Simulation summary

According to r2SCAN+U, Pb2Mo2O(P2O7)2 in P-1 has a computed smallest valence-to-conduction band separation at the same k-point of 2.97 eV.
According to r2SCAN+rVV10, MoSe3 in P2, No. 3 has a computed smallest valence-to-conduction band separation at the same k-point of 1.44 eV.
At the HSE06+D3 level, Re(NH3)2O(OH)2·2H2O in P-1, No. 2 shows a computed smallest valence-to-conduction band separation at the same k-point of 1.03 eV, a mass density of 3.21 g/cm^3 and an E_compound − E_competing phases of 61 meV per atom.
According to hybrid DFT (HSE06), SbAs3Te6 in P21/m, No. 11 has a computed smallest valence-to-conduction band separation at the same k-point of 0.77 eV.
At the hybrid DFT (HSE06) level, chalcopyrite BeSiAs2 shows a computed smallest valence-to-conduction band separation at the same k-point of 1.66 eV.
At the hybrid DFT (HSE06) level, Sr2CuO3 in Immm shows a computed smallest valence-to-conduction band separation at the same k-point of 3.46 eV. In experiments on it, the optical gap is 1.5 eV (roughly, the absorption edge, at an unstated temperature).
At the hybrid DFT (HSE06) level, BPO4 in C2221, No. 20 shows a computed smallest valence-to-conduction band separation at the same k-point of 9.00 eV.
At the DFT (r2SCAN) level, Ag2HfGeO5 in Pnma, No. 62 shows a computed smallest valence-to-conduction band separation at the same k-point of 0.96 eV.
At the hybrid DFT (HSE06) level, HgZn2In4Se9 in P1 shows a computed smallest valence-to-conduction band separation at the same k-point of 1.64 eV.
According to hybrid DFT (HSE06), Cu3NiO6 in R3, No. 146 has a computed smallest valence-to-conduction band separation at the same k-point of 1.06 eV and a mass density of 6.20 g/cm^3.
According to hybrid DFT (HSE06), La2Tc3O9 in Imma, No. 74 has a computed smallest valence-to-conduction band separation at the same k-point of 2.18 eV, a mass density of 6.51 g/cm^3 and an E_compound − E_competing phases of 52 meV per atom.
According to hybrid DFT (HSE06), BaSm2Mn2Sb4 in I-42d, No. 122 (remark: 4f levels left out) has a computed smallest valence-to-conduction band separation at the same k-point of 0.52 eV.
At the r2SCAN+U level, kusachiite (Bi2CuO4) shows a computed smallest valence-to-conduction band separation at the same k-point of 1.93 eV.
At the r2SCAN+U+rVV10 level, AuCrF7 in P1 shows a computed smallest valence-to-conduction band separation at the same k-point of 0.40 eV.
According to hybrid DFT (HSE06), SrCa2RuH8 in P-3m1 has a computed smallest valence-to-conduction band separation at the same k-point of 4.27 eV.
At the hybrid DFT (HSE06) level, ordered Cs0.75Li0.25Ge in Pnma, No. 62 shows a computed smallest valence-to-conduction band separation at the same k-point of 1.63 eV and a computed band gap with SOC of 1.63 eV.
According to DFT (r2SCAN), LuGa3O6 in Aea2, No. 41 has a computed smallest valence-to-conduction band separation at the same k-point of 3.67 eV.
According to r2SCAN+U, CoFeSc2GaO7 in P63mc, No. 186 has a computed smallest valence-to-conduction band separation at the same k-point of 1.54 eV.
According to DFT (r2SCAN), CaY2Ag2O5 in P21/m has a computed smallest valence-to-conduction band separation at the same k-point of 3.07 eV.
At the hybrid DFT (HSE06) level, LiCd2AuS4 in Cmmm, No. 65 shows a computed smallest valence-to-conduction band separation at the same k-point of 1.22 eV.
According to HSE06+D3, Tl4In2Se5 in Pna21, No. 33 has a computed smallest valence-to-conduction band separation at the same k-point of 1.71 eV, a computed band gap with SOC of 1.50 eV, a mass density of 7.68 g/cm^3 and an E_compound − E_competing phases of 42 meV per atom.
According to DFT (r2SCAN), RbBaHgSb in F-43m, No. 216 has a computed smallest valence-to-conduction band separation at the same k-point of 1.42 eV.
According to hybrid DFT (HSE06), YB3O6 in C2 has a computed smallest valence-to-conduction band separation at the same k-point of 7.06 eV.
At the hybrid DFT (HSE06) level, Ag2GaAlS4 in I-4, No. 82 shows a computed smallest valence-to-conduction band separation at the same k-point of 2.70 eV, a mass density of 4.24 g/cm^3 and an E_compound − E_competing phases of 1 meV per atom.